Q: What does HSE06 give for triclinic Mg$_2$V$_2$O$_7$ (uniaxially strained by +1% along [010])?
A: The theoretical smallest direct gap is 4.603 eV, the hole mass (harmonic mean over directions) is 3.178 m_e, the energy relative to the unstrained cell is 0.430 meV/atom and the uniaxial stress, positive in tension is 1.042 GPa.

Task: estimate the HSE06 result for monoclinic ScCuSSe in C2/m.
Answer: theoretical smallest direct gap 1.862 eV

Task: estimate the r2SCAN result for monoclinic BaAs$_2$O$_6$ in C2/c (uniaxially strained by -1.5% along [001]).
Answer: theoretical smallest direct gap 3.778 eV

Task: estimate the HSE06+D3(BJ) result for monoclinic C$_7$H$_8$N$_4$O in P2$_1$ (remark: doubtful: it relaxed to a cell whose proportions differ from the given one's by over 8%).
Answer: theoretical smallest direct gap 4.916 eV and hole mass (harmonic mean over directions) 3.766 m_e

Q: What does GW (G0W0@PBE) give for Ca3Ga2O6 in I4/mmm (+2% uniaxial strain along [100])?
A: The theoretical smallest direct gap is 3.935 eV and the median energy of the optical transitions is 10.21 eV.

Task: estimate the r²SCAN0 result for triclinic C$_5$H$_4$N$_2$O$_3$Se$_2$ in P$\bar{1}$.
Answer: theoretical smallest direct gap 4.218 eV

Task: estimate the LDA result for hexagonal Sc$_3$GaN$_4$ in P$\bar{6}$m2.
Answer: theoretical smallest direct gap 1.443 eV

Task: estimate the HSE06+D3(BJ) result for monoclinic C$_9$H$_9$ClO$_3$ in P2$_1$ (external pressure of 1.5 GPa).
Answer: theoretical smallest direct gap 4.207 eV and hole mass (harmonic mean over directions) 1.992 m_e

Q: What does LC-ωPBE give for orthorhombic SiS$_2$ (uniaxial [001] strain of +2%, laterally clamped)?
A: The theoretical smallest direct gap is 9.851 eV.

Q: What does HSE06 give for orthorhombic RbScGaF$_7$ in Amm2?
A: The theoretical smallest direct gap is 7.178 eV.

Q: What does ωB97X give for cubic TiRuAl$_2$ in F$\bar{4}$3m?
A: The theoretical smallest direct gap is 4.617 eV.

Q: What does GW (G0W0@r²SCAN) give for hexagonal MgPtO$_3$ in P6$_3$22?
A: The theoretical smallest direct gap is 4.226 eV.

Task: estimate the M06-SX result for rhombohedral MgHg$_3$S$_4$ in R3m (under biaxial strain of +1.6% in the (0001) plane).
Answer: theoretical smallest direct gap 1.055 eV

Task: estimate the rVV10 result for trigonal ScSiS$_3$ in P$\bar{3}$1m.
Answer: theoretical smallest direct gap 1.152 eV

Q: What does HSE06+D3(BJ) give for C6H10N2O4 in Ibam (at 3 GPa)?
A: The theoretical smallest direct gap is 2.415 eV.

Task: estimate the PBEsol result for hexagonal PbCdSe$_2$ in P6$_3$mc (uniaxially strained by -3% along [11$\bar{2}$0]).
Answer: theoretical smallest direct gap 1.084 eV

Q: What does B1WC give for orthorhombic ZrSnTe$_4$ in Cmc2$_1$ (uniaxially strained by +2.25% along [010])?
A: The theoretical smallest direct gap is 1.013 eV.

Task: estimate the HSE06 result for epsilon-MoO$_3$.
Answer: theoretical smallest direct gap 4.135 eV and median energy of the optical transitions 7.113 eV
When MoO3 (orthorhombic alpha-MoO3, Pnma) is measured, the smallest direct gap is 3.2 eV (nanostructure, diffuse reflectance spectroscopy).

Q: What does r2SCAN give for rhombohedral PbIn$_2$SnO$_6$ in R$\bar{3}$ (external pressure of 1.5 GPa)?
A: The theoretical smallest direct gap is 2.334 eV.

Task: estimate the TASK result for monoclinic BaSrPb$_2$Se$_4$ in P2/m.
Answer: theoretical smallest direct gap 2.701 eV

Q: What does HSE06@PBE give for LaSeF in P63/mmc (+2% biaxial strain in the (0001) plane)?
A: The theoretical smallest direct gap is 2.723 eV.
Measurements on unstrained LaSeF (P63/mmc) find a band gap of 2.81 eV (powder, diffuse reflectance).

Task: estimate the r2SCAN result for tetragonal Pb$_4$SnSe$_3$Te$_2$ in I4mm (under biaxial strain of +2% in the (001) plane).
Answer: theoretical smallest direct gap 0.646 eV

Task: estimate the r²SCAN+SOC result for Sn6H18F2N2Pd in C2/m (at 1.5 GPa).
Answer: theoretical smallest direct gap 2.332 eV

Q: What does HSE06 give for monoclinic TiMnO$_4$ in P2$_1$/c ((001)-plane biaxial strain: +2%, cell clamped out of plane)?
A: The theoretical smallest direct gap is 1.988 eV and the largest spin moment on one atom is 2.939 μB.

Task: estimate the SCAN result for orthorhombic AgC$_2$N$_3$ in Pnma.
Answer: theoretical smallest direct gap 3.987 eV

Task: estimate the rMGGAC result for tetragonal Li$_2$MgSiS$_4$ in I$\bar{4}$.
Answer: theoretical smallest direct gap 4.556 eV

Q: What does r²SCAN+rVV10 give for K2O in P42/mnm?
A: The theoretical smallest direct gap is 0.884 eV.

Q: What does HSE06 give for cubic ScGa$_3$N$_4$ in P$\bar{4}$3m?
A: The theoretical smallest direct gap is 3.706 eV.

Task: estimate the B1WC result for SnGeSSe3 in P21/m.
Answer: theoretical smallest direct gap 1.128 eV

Task: estimate the vdW-DF-cx result for monoclinic ZnN$_3$ in P2$_1$/c (at the lattice parameters of HgN$_3$) (remark: doubtful: a control may not isolate what it is meant to, or may not be quite as described).
Answer: theoretical smallest direct gap 2.240 eV

Task: estimate the evGW0@PBEsol result for monoclinic AsS$_2$ in C2/m.
Answer: theoretical smallest direct gap 1.945 eV

Q: What does PBE0-1/3 give for α-PbO in P4/nmm (uniaxial [110] strain of +2%, laterally clamped)?
A: The theoretical smallest direct gap is 4.413 eV.
In the lab, unstrained PbO (P4/nmm) shows a smallest direct gap of 2.84 eV (300 K, optical absorption).